Simulation summary

Formula  Space group  System  lab value  Theory  Result
SbAsP6  Pm, #6  -  -  r²SCAN+D3(BJ)  D(E) averaged from about 0.4 eV below to about 0.4 eV above EF 0.185 states/eV per atom
Co5Ni7B4  P1, #1  -  -  HSE  D(E) averaged from about 0.4 eV below to about 0.4 eV above EF 0.207 states/eV per atom; spin polarization ratio near the Fermi energy 0.77 %; maximum atom-resolved spin moment 2.127 μB
cerium ditelluride  P4/nmm, #129  -  ordered moment 0.98 μB (for Ce, neutron powder diffraction)  GGA-PBEsol  D(E) averaged from about 0.4 eV below to about 0.4 eV above EF 2.785 states/eV per atom; spin polarization ratio near the Fermi energy 75.54 %; maximum atom-resolved spin moment 0.859 μB
MnCo2Ge  Fm-3m  Ru substituting for Ge, 1 in 8  -  BEEF-vdW  D(E) averaged from about 0.4 eV below to about 0.4 eV above EF 0.475 states/eV per atom; spin polarization ratio near the Fermi energy 34.14 %; total magnetization of the cell 43.83 μB; maximum atom-resolved spin moment 3.084 μB